Computed values

1. RhCu3H (P3m1): r2SCAN meta-GGA shear modulus G 53 GPa, Young's modulus of elasticity 144 GPa
2. tetragonal La2Lu10Mg9Ga4Ge5Ta2O48 (I-4, #82): HSEsol computed smallest direct gap 5.19 eV, D_calc 7.19 g/cm^3, energy relative to competing phases 59 meV/atom
3. monoclinic SbO(AsO4) (P21/c, #14): r2SCAN+rVV10 cell volume per atom 12.9 A^3/atom [lab value: SbO(AsO4) (P212121): volume 14.04 Å³/atom (diffraction)]
4. rhombohedral yttrium sesquitelluride (Y2Te3) (R-3m, #166): HSE06 hybrid DFT computed smallest direct gap 2.28 eV, computed band gap with SOC 1.27 eV
5. La2MgAl2O7 (P-421m): r2SCAN meta-GGA E_f -3.42 eV per atom
6. monoclinic holmium monosilicate (Ho2SiO5) (P21/c, #14): HSE06 hybrid DFT (remark: 4f levels left out) computed smallest direct gap 6.70 eV, computed band gap with SOC 6.50 eV
7. monoclinic ScInHfSe4 (P21/m, #11): r2SCAN+rVV10 magnetic moment 0.00 μB per atom
8. triclinic Ti4Ge7TcF32 (P1, #1): r2SCAN+U+rVV10 (remark: the magnetic order is undecided) magnetic moment 0.11 μB per atom
9. Y5Ag2Sb (I4/mcm), neutral Sb vacancy: r2SCAN+rVV10 change in total supercell magnetisation on introducing a vacancy 0.00 Bohr magnetons
10. CsPa2P3 (P-3m1): the learned potential PET-MAD, at its own relaxed structure and not DFT's equilibrium volume predicted by a machine-learned interatomic potential 26.83 A^3/atom, formation energy from a machine learning potential at its own optimized geometries -1.352 eV per atom, formation energy with respect to competing phases, with relaxations and energies from the same ML interatomic potential 3 meV/atom
11. rhombohedral La7SbO12 (R-3, #148): r2SCAN+rVV10 D_calc 5.95 g/cm^3, energy relative to competing phases 134 meV/atom, cohesive energy 6.69 eV per atom
12. tetragonal MgCd2ZnTe4 (I-42m, #121): HSE06 hybrid DFT computed E_gap 2.14 eV
13. rhombohedral lutetium(III) selenide (Lu2Se3) (R-3m, #166): HSE06 hybrid DFT computed smallest direct gap 3.24 eV, computed band gap with SOC 2.43 eV
14. orthorhombic KTiON (Pbca, #61): r2SCAN meta-GGA computed E_gap 2.72 eV
15. tetragonal Au3InSb2 (I4/mmm, #139): r2SCAN meta-GGA E_f -0.10 eV per atom
16. Lu3Bi13O24 (R3): r2SCAN meta-GGA magnetic moment 0.00 μB per atom
17. monoclinic Sr3As2S6 (P21/c, #14): optB86b-vdW magnetic moment 0.00 μB per atom
18. tetragonal BaSrCuScO3Te (P4/nmm, #129): HSE06+D3 magnetic moment 0.00 μB per atom
19. tetragonal TiWC2 (I41/amd, #141): r2SCAN meta-GGA E_f -0.50 eV per atom
20. tetragonal Nb6AlBi (P4/mmm, #123): r2SCAN meta-GGA E_f -0.08 eV per atom
21. triclinic Cs3Ta2As4O12Cl (P-1, #2): r2SCAN meta-GGA E_f -2.10 eV per atom
22. monoclinic Ag2MgNb2O4F6 (P21/c, #14): r2SCAN+rVV10 cell volume per atom 12.2 A^3/atom
23. monoclinic MgSi24As28 (C2/m, #12): r2SCAN+rVV10 magnetic moment 0.00 μB per atom
24. cubic ordered Sn0.125Ge0.875 (P-43m, #215), (311) surface plane: r2SCAN meta-GGA surface energy per unit area 0.99 J/m2
25. Ba3AlO3NHF (P212121), (010) surface: band alignment in G0W0 (on r2SCAN's bands) IP (G0W0, most stable surface) 4.32 eV, EA (G0W0) -1.48 eV
26. triclinic Cu2Ti5O11 (P-1, #2): r2SCANh computed smallest direct gap 2.08 eV, D_calc 3.89 g/cm^3, energy relative to competing phases 59 meV/atom
27. triclinic Li3Mg2Zn7In3Se2S13 (P1, #1), P-on-S substitution: r2SCAN, against HSE06's band edges donor level below the CBM 2.37 eV, acceptor level above the VBM 0.60 eV, distance of the deepest charge transition level from the closer band edge 0.60 eV
28. tetragonal MgZn2Be2Te5 (P-4m2, #115): SCAN magnetic moment 0.00 μB per atom
29. trigonal SrMg5Zn12N12 (P-31m, #162): HSEsol D_calc 5.79 g/cm^3, energy relative to competing phases 61 meV/atom
30. orthorhombic manganese dioxide (MnO2) (Pbca, #61): r2SCANh cell volume per atom 9.5 A^3/atom [lab value: MnO2 (P42/mnm): volume 9.21 Å³/atom (diffraction)]
31. tetragonal AcGe2 (I41/amd, #141): r2SCAN meta-GGA E_f -0.71 eV per atom
32. triclinic MnGa3Al4O12 (P-1, #2): r2SCAN+U magnetic moment 0.00 μB per atom